According to MS2, InLi2Mg [Fm-3m] has a V/N of 18 Å³ per atom. According to PBE, baddeleyite (O2Zr) has a calculated lowest direct band-gap energy E_dir of 3.700 eV. Measurements on it find a smallest direct gap of 5.3 eV (monoclinic, electron energy loss spectroscopy). According to HSE06@PBE, an atomically thin sheet of PbSSeSn (remark: doubtful) has an ionization potential (IP) of 3.7 eV. According to r2SCAN, ordered Ge0.1Si0.9 [Cm] (under an applied pressure of 1.5 GPa) has an effective mass of electrons of 0.27 m₀. According to TPSS, Cd2Mg3Se3Te2 [R3m] has a direction-averaged hole mass mh (harmonic mean) of 0.349 m₀. At the PBE level, ReO3-type O3W shows a G_VRH of 127.0 GPa, a VRH Young's modulus of 322.5 GPa, a second-order elastic constant C11 of 611.0 GPa, a second-order elastic constant C12 of 44.06 GPa and a second-order elastic constant C44 of 69.19 GPa. At the PBEsol level, ClNbP [P-6m2] shows a density of states N(E) averaged over approximately EF ± 0.4 eV of 0.648 states/eV per atom. At the LDA level, Co4HfNbSi4 [Cmmm] (+2.4% biaxial strain in (010), no Poisson relaxation) shows a density of states N(E) averaged over approximately EF ± 0.2 eV of 0.574 states/eV per atom, an E_strained − E_unstrained of 21.86 meV/atom and a mean biaxial stress (tension positive) of 10.79 GPa. According to PBEsol, an atomically thin sheet of SSe3SnV (in-plane strain: -1.6%, biaxial) has a magnetic moment of 0.1 μB per atom. According to LDA+U, FeI6Ti [R3] has a direction-averaged hole mass mh (harmonic mean) of 0.504 m₀ and a maximum atom-resolved spin moment of 3.639 Bohr magnetons. At the PBEsol+D3(BJ) level, AlGa5N6 [R3] (uniaxial [0001] strain of +0.5%) shows a calculated VBM–CBM gap of 2.3 eV. At the r2SCAN+rVV10 level, HfSTe [P3m1] shows a V/N of 27 Å³ per atom. According to optB88-vdW, Al2BGaN4 [Pmm2] (under an applied pressure of 4 GPa) has an effective mass of electrons of 0.34 m₀. At the HSE06@PBE level, rock-salt NaBr [Fm-3m] shows a calculated VBM–CBM gap of 5.3 eV. Measurements on it find a band gap of 7.5 eV (NaCl structure, approximate value). According to MACE-MPA-0 (machine-learned potential), Al2C4Mo3Ti3 [P3m1] (remark: without LO-TO splitting) has a highest optical phonon frequency at Γ of 662 1/cm. At the PBE level, an atomically thin sheet of BN (in-plane strain: +1%, biaxial) shows a calculated lowest direct band-gap energy E_dir of 4.590 eV. At the r2SCAN level, NbO4Y [P2_1] (-2% (001) biaxial strain) shows a direction-averaged hole mass mh (harmonic mean) of 1.721 m₀, an E_strained − E_unstrained of 10.60 meV/atom and a mean biaxial stress (tension positive) of -6.947 GPa. According to MACE-MPA-0 (machine-learned potential), Ni7Ru [Fm-3m] has a longitudinal sound velocity vl (polycrystalline) of 6.091 km/s, a polycrystalline transverse sound velocity of 3.225 km/s and a Debye temperature (elastic) of 477.2 K. According to PBE, AlAsPSb [R3m] has a density of states N(E) averaged over approximately EF ± 0.2 eV of 0.346 states/eV per atom. At the optB88-vdW level, ordered GaTe0.5Se0.5 [P-3m1] (remark: doubtful: the gap is so narrow that the bands may be inverted) shows an effective mass of electrons of 0.07 m₀. According to PBEsol, Al2GeN4Zn [Pm] (cell parameters taken from ZnAl2SnN4) has a direction-averaged hole mass mh (harmonic mean) of 0.588 m₀. At the r2SCAN+rVV10 level, Re2Se3Te [P3m1] shows a density of states at the Fermi energy of 0.659 states/eV per atom, a spin polarization around the Fermi energy of 52.93 % and a maximum atom-resolved spin moment of 0.886 Bohr magnetons. At the SevenNet-l3i5 (machine-learned potential) level, YAlSe3 [P63/mmc] shows a V/N of 26 Å³ per atom. At the HSE06 level, AlB7N8 [Fmm2] shows a calculated lowest direct band-gap energy E_dir of 5.077 eV. According to PBEsol, ordered Hf0.5Ti0.5Se2 [P2_1/m] (remark: doubtful: the gap is so narrow that the bands may be inverted) has a direction-averaged hole mass mh (harmonic mean) of 0.220 m₀. At the PBE level, Hf4Mo2BN [P-3m1] shows a unit cell dimension a of 3.194 angstrom, a c lattice constant of 14.53 angstrom, a ρ of 12.03 g/cc and a nearest-neighbor distance averaged over all atoms of 2.460 angstrom. At the PET-OMAD-S (machine-learned potential) level, Al5In2 [C2/m] (+1% (100) biaxial strain) shows a V/N of 19 Å³ per atom. At the PBE level, AsO6Pb2Ta [P4/mmm] (under an applied pressure of 8 GPa) shows a density of states N(E) averaged over approximately EF ± 0.2 eV of 0.071 states/eV per atom. According to r2SCAN, Ga2InP3 [I-4m2] has a calculated VBM–CBM gap of 1.7 eV. According to r2SCAN, MoNbW2 [P2/m] has a calculated VBM–CBM gap of 0.0 eV. According to PBEsol, Co3Au3Sn2 [Amm2] (-3% uniaxial strain along [100], other dimensions held) has a magnetic moment of 0.5 μB per atom. At the r2SCAN level, C2TaZr [P4/mmm] (shear strain of +6.75% between the [001] and [110] directions) shows a density of states N(E) averaged over approximately EF ± 0.2 eV of 0.267 states/eV per atom, an average Fermi velocity of 7.879 10⁵ m/s, an E_strained − E_unstrained of 31.54 meV/atom and a shear stress of 12.76 GPa.